First-principles data

At the PBE level, iridium nickel silicide (IrNi3Si8) [#166] shows a volume of 14 Å³/atom.

According to LAK, wurtzite SeZn [#186] has a volume of 24 Å³/atom. In experiments on SeZn (P63mc), the volume is 22.39 Å³/atom (diffraction).

At the PET-OMAD-S (machine-learned potential) level, Co3NiSi8 [R-3m] (-0.5% uniaxial strain along [11-20]) shows a volume of 13 Å³/atom.

At the PBEsol level, sodium lithium hydride (NaLi2H3) [#164] (uniaxial strain ∥ [11-20]: -2%) shows a volume of 10 Å³/atom.

At the LDA level, Li2O3Te [#9] shows a volume of 12 Å³/atom. In experiments on Li2O3Te (C2/m), the volume is 27.53 Å³/atom (diffraction).

According to MACE-MPA-0 (machine-learned potential), Cs2LiIrC6N6 [Fm-3m] (+2.4% biaxial strain in the (001) plane) has a volume of 20 Å³/atom. As measured, unstrained Cs2LiIrC6N6 (Fm-3m) has a volume of 19.25 Å³/atom (diffraction).

At the PBEsol level, cobalt ruthenium palladium silicide (Co2RuPd2Si5) [#99] shows a volume of 12 Å³/atom.

According to PBEsol, magnesium copper cobalt oxide (Mg14CuCoO16) [#123] ((001)-plane biaxial strain: -1.5%) has a volume of 9 Å³/atom.

At the PBE+U level, sodium lutetium manganese oxide (NaLuMn2O6) [#31] shows a volume of 10 Å³/atom.

According to r2SCAN, CSiTa2 [#166] has a volume of 14 Å³/atom.

According to rigid-ion Morse (force field), barium titanium oxide (BaTiO3) [#20] ((001)-plane biaxial strain: +2.4%) (remark: doubtful) has a volume of 14 Å³/atom. Measurements on unstrained BaTiO3 (R3m) find a volume of 12.84 Å³/atom (diffraction).

According to rev-vdW-DF2, C2GeSi [#164] has a volume of 13 Å³/atom.

At the PBE level, GeN4Si2 [#6] shows a volume of 11 Å³/atom.

According to PBEsol, zinc cadmium telluride (ZnCd5Te6) [#157] ((0001)-plane biaxial strain: -1%) has a volume of 33 Å³/atom.

According to MEAM (force field), the Cu-Co compound Cu5Co3 [#187] (at a pressure of 4 GPa) has a volume of 13 Å³/atom.

According to MACE-MPA-0 (machine-learned potential), the Mn-Fe-Al-Sn compound MnFeAl2Sn2 [#115] ((001)-plane biaxial strain: -1.2%) has a volume of 17 Å³/atom.

According to MACE-MPA-0 (machine-learned potential), indium selenide (InSe) [#140] has a volume of 29 Å³/atom.

According to PBE+D3(BJ), Bi3SbTe6 [#6] has a volume of 33 Å³/atom.

At the r2SCAN+rVV10 level, CGeOSn [#156] shows a volume of 15 Å³/atom.

According to SevenNet-0 (machine-learned potential), the Ag-Cu-Sn compound Ag11CuSn4 [#6] ((001)-plane biaxial strain: -3%) has a volume of 19 Å³/atom.

According to LDA, RbNa5S6 [Amm2] has a volume of 23 Å³/atom.

According to PBE, PbSSeZn [#156] has a volume of 29 Å³/atom.

At the PBEsol level, TaNb2Co3 [P4/mmm] (spins ferromagnetic) shows a volume of 14 Å³/atom.

At the r2SCAN+D3(BJ) level, S [P3221] shows a volume of 24 Å³/atom. As measured, S (Fddd) has a volume of 25.32 Å³/atom (diffraction).